Simulation summary

- Cd2AsI, 2D form: HSE06 theoretical band-gap energy 1.02 eV
- InGaAl2N4 (P-42m), (100) biaxial strain, ε_∥ = +4.5%, ε_⊥ = 0: HSE06@PBE theoretical band-gap energy 2.54 eV
- Mg2ZnO3 (P-3m1), uniaxial [0001] strain of -3%: GW (G0W0 from PBE) theoretical band-gap energy 5.24 eV
- SnMoSTe3 (P3m1), keeping the TiMoSTe3 lattice: rev-vdW-DF2 theoretical band-gap energy 0.00 eV
- VSeTe, 2D form: HSE06 theoretical band-gap energy 0.41 eV
- ZrTiO4 (Pmma): GW (G0W0 from PBE) theoretical band-gap energy 3.63 eV [experimental value: ZrTiO4 (alloy, Pbcn): band gap 3.65 eV (diffuse reflectance at room temperature)]
- Hf3TiS4Se4 (P3m1): r²SCAN0 theoretical band-gap energy 1.69 eV
- Hf2TeSeS2, sheet: PBEsol theoretical band-gap energy 0.38 eV
- TaW3Se8 (Pmm2), +3% isotropic strain within the (010) plane: GFN1-xTB (tight binding) theoretical band-gap energy 0.00 eV
- half-Heusler TiCoSb (F-43m), at 6 GPa: r²SCAN+rVV10 theoretical band-gap energy 1.24 eV
- TiNiSi (F-43m), uniaxial [111] strain of +0.8%: HSEsol theoretical band-gap energy 0.97 eV
- LuAl3O6 (R3), uniaxial [1-100] strain of +1.6%: r2SCAN theoretical band-gap energy 5.56 eV
- ScTaO4 (P-4m2), keeping the YTaO4 lattice: GW (G0W0 from PBE) theoretical band-gap energy 3.79 eV
- BaZrO2Cl2 (P4mm): PBEsol theoretical band-gap energy 1.80 eV
- WMoS2Se2 (P3m1), +2% uniaxial strain along [11-20], other dimensions held: PBEsol theoretical band-gap energy 0.68 eV [experimental value: WMoS2Se2 (alloy, P63/mmc): optical gap 1.74 eV (nanostructure, UV-Vis absorbance)]
- Hg3AsSe4I, 2D form, in-plane ε_xx = ε_yy = +2%: HSE06@PBE theoretical band-gap energy 2.66 eV
- Be3ZnSe4 (R3m), keeping the Be3ZnS4 lattice: PBEsol0 theoretical band-gap energy 2.98 eV
- CsRbCu2Hf2N4 (I-42m), +1% isotropic strain within the (001) plane: HSEsol theoretical band-gap energy 1.09 eV
- SnSSe (Cm), Cm ordering, 50% unlike pairs: PBEsol+D3 theoretical band-gap energy 0.66 eV [experimental value: SnSSe (alloy, P-3m1): band gap 1.59 eV (nanostructure, diffuse reflectance)]
- OsSbSe (P21/c), (001) biaxial strain, ε_∥ = +2.4%, ε_⊥ = 0: mBJ theoretical band-gap energy 1.21 eV
- Ga2AlBAs4 (Cm): LDA theoretical band-gap energy 0.55 eV
- ScGaN2 (P3m1): HSEsol theoretical band-gap energy 3.24 eV
- NbWO4 (I-4m2), +2.4% isotropic strain within the (001) plane: r2SCAN theoretical band-gap energy 0.00 eV
- CoMnV2O7 (C2): LDA theoretical band-gap energy 0.00 eV